First-principles data

DFT (LDA) run on GaAlP2 in P3m1, +3% uniaxial strain along [11-20] finished: mean atomic volume = 20.4 Å³ per atom
hybrid DFT (HSE06) run on ScPdCuGe2 in I-4m2, tetragonal finished: mean atomic volume = 16.5 Å³ per atom
DFT (r2SCAN) run on Pd5Hg in Cmmm, orthorhombic finished: mean atomic volume = 15.7 Å³ per atom
DFT-PBEsol run on ordered CoAsSe0.25S0.75 in R3, rhombohedral finished: mean atomic volume = 14.2 Å³ per atom
HSE12s run on CaIr2SiGe in I4mm, tetragonal finished: mean atomic volume = 17.1 Å³ per atom
rMS-RPBEl run on Hf4GeC2S in P-6m2, hexagonal finished: mean atomic volume = 15.3 Å³ per atom
PET-OMat-S (machine-learned potential) run on BaPdSb in P-6m2, hexagonal finished: mean atomic volume = 30.6 Å³ per atom
SG4 run on Au2HgSnSeTe3 in Cm, monoclinic finished: mean atomic volume = 30.8 Å³ per atom
PET-OMAD-S (machine-learned potential) run on SrPdCuGe2 in I-4m2, tetragonal, under 12 GPa pressure finished: mean atomic volume = 16.7 Å³ per atom
DFT (LDA) run on GeSiCSn in Cc, monoclinic, under 10 GPa pressure finished: mean atomic volume = 16.1 Å³ per atom
DFT (LDA) run on MgPt4PdSb in P4/mmm, tetragonal finished: mean atomic volume = 16.3 Å³ per atom
DFT (LDA) run on CdZn3GeO6 in R3m, rhombohedral finished: mean atomic volume = 11.6 Å³ per atom
DFT-PBEsol run on ZrNb3C3 in R3m, rhombohedral finished: mean atomic volume = 12.7 Å³ per atom
PET-OMat-S (machine-learned potential) run on BaSn3Pd in I4mm finished: mean atomic volume = 28.0 Å³ per atom
DFT (r2SCAN) run on Li4CaN2 in R-3m finished: mean atomic volume = 12.2 Å³ per atom
DFT (LDA) run on ordered Mg0.25Hg0.75Te in P-43m, cubic finished: mean atomic volume = 33.3 Å³ per atom
hybrid DFT (HSE06) run on W3N2 in R-3m, rhombohedral finished: mean atomic volume = 11.2 Å³ per atom
DFT-PBEsol run on Zr3Pd4As4 in I-42m finished: mean atomic volume = 19.8 Å³ per atom
DFT-PBEsol run on La5PdSn2 in I4/mmm, tetragonal finished: mean atomic volume = 28.0 Å³ per atom
EAM (force field) run on L10 CoPt finished: mean atomic volume = 12.9 Å³ per atom; vs expt.: volume 13.34 Å³/atom (diffraction)
N12 run on Sc2BiSbSe2 in P4mm finished: mean atomic volume = 23.4 Å³ per atom
r2SCAN+D3(BJ) run on TiV2SnS8 in P2/m, monoclinic finished: mean atomic volume = 19.4 Å³ per atom
DFT (r2SCAN) run on YInGe2O7 in C2, -1% biaxial strain in the (001) plane finished: mean atomic volume = 13.3 Å³ per atom
MACE-MPA-0 (machine-learned potential) run on TaMo6 in R-3m, rhombohedral, biaxial ε∥ = +2%, (0001) plane finished: mean atomic volume = 16.3 Å³ per atom